DFT results

| Formula | Symmetry | Case | Theory | Result | experimental value |
|---|---|---|---|---|---|
| vanadium disulfide (VS₂) | - | 2D form | DFT-PBEsol | a 3.127 Å; out-of-plane distance between the outermost atoms 2.952 Å | - |
| ordered Mg₀.₅Zn₀.₅O | #156 | biaxially strained by -1% in the (0001) plane | DFT-PBE | a 3.267 Å; lattice parameter c 5.260 Å | - |
| ordered Mg₀.₂Hg₀.₆Zn₀.₂Te | #44 | - | DFT-PBEsol | a 4.543 Å; lattice parameter b 4.544 Å; lattice parameter c 31.92 Å; calculated density 6.701 g/cm^3; mean NN distance 2.758 Å; minimum atomic pair distance r_min 2.667 Å | - |
| ordered Hf₀.₂₅Ti₀.₇₅O₂ | #65 | - | DFT-PBEsol | a 6.552 Å; lattice parameter b 6.597 Å; lattice parameter c 6.031 Å | - |
| rock salt niobium(IV) carbide | #225 | silicon incorporated on the carbon sublattice, Si doping level: 25% | DFT-PBEsol | a 4.626 Å; average distance from the dopant site to its 6 nearest neighbors 2.313 Å; relative change in mean atomic volume 12.57 % | - |
| Rb₃Au₃Sb₂ | #166 | lead incorporated on the gold sublattice, substituted fraction x = 1/12 | DFT-PBEsol | a 6.306 Å; lattice parameter c 22.03 Å; average distance from the dopant site to its 2 nearest neighbors 3.145 Å; relative change in mean atomic volume -0.321 % | - |
| HfZr2Se6 | - | P substituting for Se in a sheet, 1 in 24 | DFT-PBEsol | a 6.423 Å; out-of-plane distance between the outermost atoms 3.200 Å; average distance from the dopant site to its 3 nearest neighbors 2.517 Å; relative change in area per atom -1.128 % | - |
| chalcopyrite zinc tin antimonide | - | - | DFT-PBEsol | a 6.277 Å; lattice parameter c 12.62 Å | a = 6.284, c = 12.556 Å (295 K, powder XRD) |
| WMoSTe3 | Cm | - | PBE+D3(BJ) | a 13.60 Å; lattice parameter b 3.412 Å; lattice parameter c 5.899 Å; calculated density 8.503 g/cm^3; mean NN distance 2.562 Å; interaxial angle β in the conventional cell 97.45 ° | - |
| In6Al | C2/m | - | DFT-PBE | a 11.66 Å; lattice parameter b 3.331 Å; lattice parameter c 9.405 Å; calculated density 6.510 g/cm^3; mean NN distance 3.161 Å; interaxial angle β in the conventional cell 91.13 ° | - |
| ordered Ga₀.₂₅In₀.₇₅As | #25 | - | DFT-PBEsol | a 4.223 Å; lattice parameter b 8.476 Å; lattice parameter c 5.987 Å; calculated density 5.532 g/cm^3; mean NN distance 2.548 Å; average distance d_avg from As to the 4 nearest atoms 2.593 Å | - |
| WN | P63/mmc | In substituting for W (site 2 of 2), 1 in 16 | DFT-PBE | a 2.863 Å; lattice parameter c 11.81 Å; average distance from the dopant site to its 6 nearest neighbors 2.401 Å; relative change in mean atomic volume 1.996 % | - |
| SnSb₂Te₄ | #166 | bismuth incorporated on the tellurium sublattice (6-fold site), substituted fraction x = 1/16 | rev-vdW-DF2 | a 4.356 Å; lattice parameter c 41.31 Å; average distance from the dopant site to its 6 nearest neighbors 3.148 Å; relative change in mean atomic volume -0.855 % | - |
| Ag₂GeS₃ | #36 | - | DFT-PBEsol | a 11.67 Å; lattice parameter b 6.895 Å; lattice parameter c 6.428 Å; calculated density 4.938 g/cm^3; mean NN distance 2.303 Å; minimum atomic pair distance r_min 2.188 Å | a = 11.788, b = 7.075, c = 6.343 Å (300 K, synchrotron powder XRD, on the paper's own axes), density = 4.828 g/cm³ (orthorhombic, calculated from lattice parameters, X-ray) |
| delafossite PdCoO₂ | - | - | DFT-PBE | a 2.861 Å; lattice parameter c 17.85 Å; calculated density 7.769 g/cm^3; mean NN distance 1.937 Å; minimum atomic pair distance r_min 1.912 Å | a = 2.831, c = 17.746 Å (delafossite 3R, hexagonal setting, powder X-ray diffraction) |
| In2CuIrSn2 | R-3m | - | DFT (LDA) | a 4.484 Å; lattice parameter c 21.51 Å; calculated density 9.613 g/cm^3; mean NN distance 2.697 Å; minimum atomic pair distance r_min 2.666 Å | - |
| zinc silicon nitride (ZnSiN₂) | #156 | - | DFT-PBEsol | a 3.044 Å; lattice parameter c 5.211 Å | - |
| Zr3MoN4 | P-6m2 | Ti substituting for Zr (site 2 of 2), 1 in 12 | DFT-PBE | a 3.093 Å; lattice parameter c 11.04 Å; average distance from the dopant site to its 6 nearest neighbors 2.217 Å; relative change in mean atomic volume -1.280 % | - |
| Mo2STe3 | P3m1 | - | rev-vdW-DF2 | a 3.439 Å; lattice parameter c 13.62 Å | - |
| HfSnO4 | P-421m | - | DFT-PBE | a 4.852 Å; lattice parameter c 6.497 Å; calculated density 7.842 g/cm^3; mean NN distance 2.094 Å; minimum atomic pair distance r_min 2.088 Å | - |
| TaMoS₄ | #187 | yttrium incorporated on the tantalum sublattice, substituted fraction x = 1/4 | PBE+D3(BJ) | a 3.285 Å; lattice parameter c 12.01 Å; average distance from the dopant site to its 6 nearest neighbors 2.595 Å; relative change in mean atomic volume 3.698 % | - |
| ordered Mg₀.₅Cd₀.₅Te | #115 | - | DFT-PBEsol | a 4.582 Å; lattice parameter c 6.445 Å | - |
| LiB₃C₃ | #38 | chlorine incorporated on the carbon sublattice (next to 2 B and 1 C), substituted fraction x = 1/12 | DFT-PBEsol | a 3.543 Å; lattice parameter b 8.273 Å; lattice parameter c 4.765 Å; average distance from the dopant site to its 3 nearest neighbors 2.007 Å; relative change in mean atomic volume 5.408 % | - |
| GeSiN₂O | #4 | - | DFT-PBEsol | a 5.372 Å; lattice parameter b 4.987 Å; lattice parameter c 5.389 Å | - |